Simulation summary

formula	symmetry	case	theory	remark	highest-frequency Γ mode without LO–TO splitting [cm⁻¹]	experimental value
fluorite CdF2	Fm-3m	-1.6% biaxial strain in the (001) plane	DFT-PBEsol	without LO-TO splitting	323	unstrained CdF2 (Fm-3m): highest zone-centre phonon = 315 cm⁻¹ (300 K, Raman scattering)
hcp rhenium	-	-	DFT-PBE	without LO-TO splitting	113	-
α-zirconium monosilicide	-	-	PET-OMAD-S (machine-learned potential)	without LO-TO splitting	391	-
Ti2InGe	P63/mmc	-	DFT-PBEsol	without LO-TO splitting	311	-
V2W	Fd-3m	-	DFT-PBEsol	without LO-TO splitting	459	-
Ti (titanium)	P6/mmm	under an applied pressure of 8 GPa	MEAM (force field)	without LO-TO splitting	278	-
hexagonal close-packed yttrium	-	-	DFT-PBEsol	without LO-TO splitting	156	-
CdBeSeTe	Pmm2	-	PET-OMAD-S (machine-learned potential)	without LO-TO splitting	467	-
CsCl-type CuPd	-	-2.4% biaxial strain parallel to (001)	SevenNet-0 (machine-learned potential)	without LO-TO splitting	198	-
Al2CuNi	P4/mmm	-	DFT-PBEsol	without LO-TO splitting	356	-
ScInN2	R3m	-	DFT-PBE	without LO-TO splitting	571	-
rock-salt lead monoselenide	Fm-3m	-1% biaxial strain parallel to (111)	DFT-PBEsol	without LO-TO splitting	57	unstrained PbSe (rock-salt, Fm-3m): zone-centre TO phonon = 5.5 meV, or 44.4 cm⁻¹